First-principles data

[PET-OMat-S (machine-learned potential)] In₆PNAs₄ (Pmm2, No. 25): average volume per atom = 26.4 Å^3/atom
[SevenNet-0 (machine-learned potential)] chalcopyrite CuGaSe2 (I-42d), +1.6% biaxial strain in the (001) plane: average volume per atom = 22.8 Å^3/atom; vs measured: unstrained CuGaSe2 (I-42d): volume 21.76 Å³/atom (293 K, diffraction)
[GFN1-xTB (tight binding)] 14H-SiC (P3m1, No. 156), (101̄0) plane strained biaxially by -3%: average volume per atom = 10.8 Å^3/atom; vs measured: unstrained SiC (P3m1): volume 10.35 Å³/atom (diffraction)
[DFT-PBE] Pb2Cd2SeTe3 (Pmmm): average volume per atom = 31.0 Å^3/atom
[SevenNet-0 (machine-learned potential)] Sr2ZrRuO6 (P4/mmm): average volume per atom = 13.8 Å^3/atom
[PET-MAD-S 1.6 (machine-learned potential)] WS₃ (Pm3̄m, No. 221): average volume per atom = 25.3 Å^3/atom
[DFT-r2SCAN] Cu₃LaBa₂O₇ (Pmmm, No. 47), at 10 gigapascals: average volume per atom = 12.9 Å^3/atom
[DFT-r2SCAN] forsterite (Mg₂SiO₄), at 7.5 gigapascals: average volume per atom = 9.8 Å^3/atom; vs measured: Mg2SiO4 (Pnma) at ambient pressure: volume 10.34 Å³/atom (diffraction)